1. rhombohedral ordered Cd0.8Zn0.2O (space group R3m): HSE06 hybrid DFT calculated band gap 1.08 eV; vs measured: Cd0.8Zn0.2O (alloy, Fm-3m): optical gap = 2.52 eV (film, Optical gap)
2. cubic intermetallic TiFeNi6 (space group Fm-3m): r2SCAN meta-GGA maximum magnetic moment on an individual atom 3.35 μB, Js 0.71 T, magnitude of the spin polarisation P at the Fermi energy 70 %, magnetic energy difference ΔE = E_other − EFM (lowest-energy other order) 132 meV per magnetic atom
3. Ag2CdSnTe3Se (space group Cm), temperature: 300: Boltzmann equation in PBEsol average phonon linewidth-to-frequency ratio at 300 K from the Boltzmann transport equation with PBEsol 5.23 %, fraction of lattice thermal conductivity due to wave-like tunneling at 300 K from the Boltzmann transport equation with PBEsol 6.83 %
4. tetragonal Sr3Ga2O6 (strontium gallium oxide) (space group I4/mmm): r2SCAN meta-GGA BTE-calculated LTC along the a axis at 300 K using r2SCAN 6.23 W/(m·K), lattice thermal conductivity along the b axis at 300 K (BTE, r2SCAN) 6.23 W/(m·K), lattice thermal conductivity κL in the c direction at 300 K from the phonon BTE with the r2SCAN functional 4.52 W/(m·K), phonon mean free path at 50% cumulative lattice thermal conductivity at 300 K (BTE, r2SCAN) 16.9 nm, directionally averaged lattice thermal conductivity κl at 300 K for a monoisotopic composition (Peierls–Boltzmann equation, r2SCAN) 5.67 W/(m·K), four-phonon (4ph) share of scattering among the phonons responsible for heat transport at 300 K from the Peierls–Boltzmann equation in r2SCAN 7.0 %
5. BiGeTe3 (space group P-31m): Meep, on r²SCAN+rVV10 with the gap of HSE06 flat-lens zone efficiency η under 633 nm illumination 9.6 %
6. tetragonal LiPrTe (lithium praseodymium telluride) (space group P4/nmm): Meep, on r²SCAN image contrast of the mask's dense lines 94.6 %, mask's best-focus shift between two pitches 7.5 nm
7. Ag2HgSiTe2Se2 (space group C2): r²SCANh calculated band gap 0.92 eV
8. cubic Sc2Ti2O7 (scandium titanium oxide) (space group Fd-3m): r2SCAN meta-GGA bulk modulus 211 GPa